Simulation summary

According to SOGGA11, ZnHg3Te4 (space group No. 38) (at a pressure of 2 GPa) has a volume of 34.5 Å³ per atom.

According to PBEsol, hexagonal WC (space group P-6m2) has a volume of 10.3 Å³ per atom. As measured, WC (P-6m2) has a volume of 10.38 Å³/atom (300 K, diffraction).

At the SevenNet-l3i5 (machine-learned potential) level, Ga3InP4 (space group No. 38) shows a volume of 23.6 Å³ per atom.

At the WC level, SnHgK2Se4 (space group No. 121) (at a pressure of 1 GPa) shows a volume of 26.8 Å³ per atom. Experiment gives SnHgK2Se4 (I-42m) at ambient pressure a volume of 28.27 Å³/atom (diffraction).